Computed values

ZrTiN<sub>2</sub> (R-3m, No. 166)
functional: GGA-PBE
ΔE<sub>f</sub>: -1.7 eV atom⁻¹

W<sub>2</sub>S<sub>3</sub>Se, atomically thin sheet, +0.5% uniaxial strain in its plane, at right angles to a shortest lattice vector
functional: GFN1-xTB (tight binding)
calculated electronic band gap: 2.1 eV

Ba2LaMn3O7 (Pmmm)
functional: r²SCAN
maximum atom-resolved spin moment: 4.200 μ_B

RuSi (ruthenium monosilicide) (P2<sub>1</sub>3, No. 198), on the lattice of MnSi
functional: GGA-PBEsol
average nearest-neighbor distance ⟨d<sub>NN</sub>⟩: 2.310 Å
Ru-site bond length averaged over the 13 nearest neighbours: 2.558 Å

Fe<sub>3</sub>Co<sub>4</sub>Mn<sub>5</sub> (Pmmm, No. 47)
functional: GGA-PBE
remark: doubtful
DOS near E<sub>F</sub> (about ±0.4 eV): 1.172 states/eV per atom
spin polarization near E<sub>F</sub>: 9.89 %
maximum atom-resolved spin moment: 2.290 μ_B

NbN (niobium(III) nitride) (P6<sub>3</sub>mc, No. 186)
functional: GGA-PBE
average volume per atom: 13 Å³/atom
lab value: NbN (Fm-3m): volume = 10.47 Å³/atom (diffraction)

zinc-blende InSb (F-43m), +2% biaxial strain in the (111) plane
functional: PBE+D4
remark: without LO-TO splitting
highest Γ-point phonon frequency: 173 cm^-1
lab value: unstrained InSb (F-43m): highest zone-centre phonon = 179.5 cm⁻¹ (300 K, THz-TDS and far-FTIR reflectivity)

Mg2Cd2ZnHgTe6 (P1)
functional: r²SCAN
average volume per atom: 34 Å³/atom

Hg<sub>4</sub>Se<sub>3</sub>Te (Pmm2, No. 25)
functional: PET-MAD-S 1.6 (machine-learned potential)
remark: without LO-TO splitting
highest Γ-point phonon frequency: 165 cm^-1

Cd<sub>3</sub>Pb<sub>5</sub>O<sub>8</sub> (Imm2, No. 44)
functional: vdW-DF-C09
remark: doubtful: it relaxed to a cell whose proportions differ from the given one's by over 8%
calculated electronic band gap: 1.2 eV

CaPbHfTiO<sub>6</sub> (Pm, No. 6), at 6 GPa
functional: LAK
remark: doubtful: the cells may differ in a second way, such as a distortion that only some of them made, so their differences needn't come from the stated change
calculated electronic band gap: 2.7 eV

VSi<sub>4</sub>C<sub>5</sub> (P3m1, No. 156)
functional: GGA-PBEsol
net magnetic moment μ: 0.1 Bohr magnetons per atom

NbPb<sub>2</sub>CGe<sub>2</sub> (P3m1, No. 156)
functional: GGA-PBE
ΔE<sub>f</sub>: 0.7 eV atom⁻¹

TiMoN (I4<sub>1</sub>md, No. 109)
functional: GGA-PBEsol
DOS near E<sub>F</sub> (about ±0.2 eV): 0.812 states/eV per atom

h-TiAl<sub>2</sub>, +1% uniaxial strain along [010]
functional: GGA-PBE
lowest optical-branch frequency at the BZ center (negative for an imaginary mode): 209.5 cm^-1

PbSnNb<sub>2</sub>O<sub>6</sub> (P4/mmm, No. 123)
functional: MACE-MPA-0 (machine-learned potential)
average volume per atom: 14 Å³/atom

InAl<sub>3</sub>O<sub>6</sub> (Pm, No. 6)
functional: rSCAN
hole conductivity effective mass (directional harmonic mean): 2.985 m₀

SnSiO<sub>4</sub> (R-3m, No. 166)
functional: PW91
remark: doubtful: it includes the strain energy of another functional's geometry
ΔE<sub>f</sub>: -1.8 eV atom⁻¹

TaNbC<sub>2</sub> (R-3m, No. 166)
functional: GGA-PBEsol
lattice constant a: 3.144 Å
unit-cell edge length c: 15.40 Å
theoretical density: 11.25 g/cc
average nearest-neighbor distance ⟨d<sub>NN</sub>⟩: 2.218 Å
shortest Nb nearest-neighbour distance: 2.233 Å
maximum distance from Nb to its first-shell neighbors: 2.233 Å

Ni<sub>2</sub>Ti<sub>4</sub>O<sub>9</sub>F<sub>2</sub> (C2/m, No. 12)
functional: r²SCAN
maximum atom-resolved spin moment: 1.690 μ_B

cubic perovskite potassium metaniobate, +2.4% uniaxial strain along [111], other dimensions held
functional: GGA-PBEsol
elastic strain energy: 6.567 meV per atom
uniaxial tensile stress (negative in compression): 7.238 GPa

Nb<sub>2</sub>CN (Imm2, No. 44), +1% biaxial strain in the (001) plane
functional: GGA-PBE
maximum distance from C to its first-shell neighbors: 2.277 Å
lattice strain perpendicular to the (001) planes: -0.576 %

KAuF<sub>4</sub> (potassium tetrafluoroaurate(III)) (I4/mcm, No. 140)
functional: GGA-PBE
theoretical density: 4.642 g/cc
average nearest-neighbor distance ⟨d<sub>NN</sub>⟩: 2.097 Å
lattice constant a: 6.228 Å
unit-cell edge length c: 11.51 Å
K-site bond length averaged over the 8 nearest neighbours: 2.785 Å
lab value: density = 5.07 g/cm³ (KBrF4 type, powder, X-ray density), a = 5.99, c = 11.38 Å (diffraction)

GeSc<sub>4</sub>Te<sub>7</sub> (P-3m1, No. 164), -1.6% biaxial strain in the (0001) plane
functional: LAK
electron band mass: 0.61 m₀

Na<sub>2</sub>Li<sub>2</sub>OTe (R3m, No. 160)
functional: MACE-MPA-0 (machine-learned potential)
remark: without LO-TO splitting
highest Γ-point phonon frequency: 457 cm^-1

ZrO2 (P42/nmc), -0.5% uniaxial strain along [110]
functional: GGA-PBE
remark: without LO-TO splitting
highest Γ-point phonon frequency: 623 cm^-1
lab value: unstrained ZrO2 (tetragonal, P42/nmc): highest zone-centre phonon = 648 cm⁻¹ (powder, Raman spectroscopy)

LiCu<sub>2</sub>P<sub>2</sub> (I4/mmm, No. 139)
functional: LAK
DOS near E<sub>F</sub> (about ±0.2 eV): 0.196 states/eV per atom

AuAlO<sub>2</sub> (P3m1, No. 156)
functional: DFT-LDA
remark: doubtful
DOS near E<sub>F</sub> (about ±0.2 eV): 0.437 states/eV per atom

ThHg<sub>2</sub> (P6<sub>3</sub>/mmc, No. 194), -3.6% biaxial strain in the (10-10) plane, other dimensions held
functional: r²SCAN
average nearest-neighbor distance ⟨d<sub>NN</sub>⟩: 2.920 Å
shortest Hg nearest-neighbour distance: 2.807 Å
maximum distance from Hg to its first-shell neighbors: 3.574 Å

TiNbO<sub>4</sub> (Imm2, No. 44)
functional: SevenNet-0 (machine-learned potential)
lowest optical-branch frequency at the BZ center (negative for an imaginary mode): 84.84 cm^-1

witherite (barium carbonate)
functional: PET-OMat-S (machine-learned potential)
average volume per atom: 16 Å³/atom
lab value: volume = 15.19 Å³/atom (diffraction)

Si<sub>3</sub>CSn<sub>2</sub> (P3m1, No. 156)
functional: PET-OMat-S (machine-learned potential)
elastic constant C<sub>44</sub>: 36.23 GPa
Poisson's ratio (Hill): 0.267
polycrystalline longitudinal sound velocity: 5.432 km s⁻¹
polycrystalline shear wave velocity: 3.063 km s⁻¹
Θ<sub>D</sub> (elastic): 366.1 K